{"formula": "SnGeSi₄O₁₂", "sg": "C222", "xc": "PBEsol", "formation energy [eV per atom]": -2.36}
{"formula": "tantalum carbide", "sg": "P6₃mc", "case": "neutral Cᵢ, 32-atom cell, Ta-rich", "xc": "PET-OMat-S (machine-learned potential)", "formation energy [eV]": 2.21}
{"formula": "B2 CoHf(110) surface", "case": "8.9 Å film", "xc": "PW91", "work function [eV]": 3.62}
{"formula": "PbGeSSe", "sg": "Pmn2₁", "xc": "PBE", "calculated smallest direct gap [eV]": 0.732}
{"formula": "wurtzite CdTe", "sg": "P63mc", "case": "(11-20) surface, 13.8 Å film", "xc": "PBEsol", "electron affinity [eV]": 3.94, "experiment": "CdTe (F-43m): electron affinity 4.28 eV"}
{"formula": "CaLa5", "sg": "C2/m", "case": "(010) surface, 3.8 Å film", "xc": "PBE", "calculated band gap [eV]": 0.00}
{"formula": "potassium tetrabromopalladate(II)", "sg": "P4/mmm", "xc": "LDA", "mean electron effective mass [electron masses]": 0.70}
{"formula": "Mo₂WZr₃N₆", "sg": "R3", "case": "Hf_Zr (site 2 of 3), 16.7% Hf", "xc": "PBE", "density of states within about 0.4 eV of the Fermi level [states/eV per atom]": 0.257}
{"formula": "ordered Ge₀.₃₇₅Si₀.₆₂₅", "sg": "R3m", "case": "P_Si (site 1 of 5), 1 in 20", "xc": "GFN1-xTB (tight binding)", "calculated gap between filled and empty levels [eV]": 0.000}
{"formula": "Ga₂InAs₂Sb", "sg": "P3m1", "case": "neutral V_Sb, 24-atom cell, from the pure elements", "xc": "MACE-MPA-0 (machine-learned potential)", "formation energy [eV]": 2.16}
{"formula": "HgZn2SeTe2", "sg": "Imm2", "case": "(100) surface, 6.4 Å film", "xc": "PBEsol", "electron affinity [eV]": 3.97}
{"formula": "In3P2Sb", "sg": "I-4m2", "case": "(100) surface, 6.6 Å film", "xc": "PBEsol", "calculated smallest direct gap [eV]": 0.597}
{"formula": "dihafnium sulfide(10-10) surface", "sg": "P6₃/mmc", "case": "11.7 Å film", "xc": "revPBE", "density of states within about 0.2 eV of the Fermi level [states/eV per atom]": 0.727}
{"formula": "ordered Cd₀.₅Zn₀.₅S", "sg": "P3m1", "xc": "WC", "volume [Å³ per atom]": 22.2}
{"formula": "GeSi6", "sg": "Cm", "case": "C substituting for Ge (site 2 of 2), 1 in 6", "xc": "r²SCAN", "lattice constant a [Å]": 6.628, "lattice constant b [Å]": 3.826, "lattice constant c [Å]": 21.98, "mean distance from the doped site to its 4 nearest neighbours [Å]": 2.002, "change in volume per atom [%]": -3.124}
{"formula": "N-phase sodium niobate(11-20) surface", "case": "8.2 Å film", "xc": "PET-MAD-S 1.6 (machine-learned potential)", "surface energy [J/m²]": 1.11}
{"formula": "boron nitride", "sg": "P-6m2", "case": "neutral Bᵢ, 36-atom cell", "xc": "LAK", "net spin moment of the cell [μB]": 1, "largest spin moment on one atom [μB]": 0.281}
{"formula": "Mg2BeZn2S5", "sg": "R3m", "case": "Cl substituting for S (next to 1 Be and 3 Zn), 1 in 20", "xc": "PBEsol", "substitution energy [eV]": 1.94}
{"formula": "ordered Ta₀.₅Nb₀.₅N", "sg": "Pm", "case": "neutral V_N (next to 5 Ta), 24-atom cell", "xc": "PBE", "mean outward shift of the defect site's first shell of neighbours [Å]": -0.009, "largest shift of a host atom [Å]": 0.092}
{"formula": "Ni3Ge2", "sg": "P-6m2", "case": "(11-20) surface, 7.7 Å film", "xc": "PBEsol", "density of states within about 0.2 eV of the Fermi level [states/eV per atom]": 0.601}
{"formula": "Pb2SnS2Se", "sg": "P3m1", "case": "(11-20) surface, 4.3 Å film", "xc": "r²SCAN", "calculated smallest direct gap [eV]": 1.810}
{"formula": "In₆Te₂Se₃S", "sg": "Cm", "xc": "PET-OMAD-S+D3(BJ) (machine-learned potential)", "bulk modulus [GPa]": 29}
{"formula": "rhombohedral Cr2S3", "sg": "R-3", "case": "Br substituting for S, 1 in 18", "xc": "PBEsol", "remark": "doubtful: the moment doesn't fit the electron count, so bands are partly filled on this k-mesh", "net spin moment of the cell [μB]": 0.798, "largest spin moment on one atom [μB]": 2.731}
{"formula": "silver metagermanate(100) surface", "sg": "Pmmn", "case": "9.1 Å film", "xc": "PBEsol", "work function [eV]": 5.44}
{"formula": "ordered W₀.₅Mo₀.₅N(11-20) surface", "sg": "P3m1", "case": "4.2 Å film", "xc": "PBE", "density of states within about 0.2 eV of the Fermi level [states/eV per atom]": 0.456}
{"formula": "Rh₄SrBaGe₄(010) surface", "sg": "C2/m", "case": "6.3 Å film", "xc": "PBEsol", "work function [eV]": 3.67}
{"formula": "PtNiSi2", "sg": "Pmn21", "case": "(010) surface, 5.4 Å film", "xc": "PBE", "work function [eV]": 5.01}
{"formula": "CdI2-type iron(II) bromide", "case": "isolated sheet, 2 layers", "xc": "LDA", "density of states within about 0.2 eV of the Fermi level [states/eV per atom]": 1.023, "spin polarisation near the Fermi level [%]": -100, "largest spin moment on one atom [μB]": 3.442}
{"formula": "Sn₃ZrHf₂N₈", "sg": "P1", "case": "neutral V_N (site 5 of 8), 28-atom cell, from the pure elements", "xc": "MACE-MPA-0 (machine-learned potential)", "formation energy [eV]": 1.07}
{"formula": "SnHfS₄", "case": "slab cut parallel to the (110) plane, about 8 Å thick ({100} on the underlying cubic axes)", "xc": "PBE", "ionization potential [eV]": 6.08}
{"formula": "Sn2SSe", "sg": "Pmn21", "case": "(100) surface, 6.2 Å film", "xc": "PBE", "surface energy [J/m²]": 0.36}
{"formula": "WS2", "case": "neutral S vacancy in a sheet, 36-atom cell", "xc": "LDA", "electron affinity [eV]": 4.67}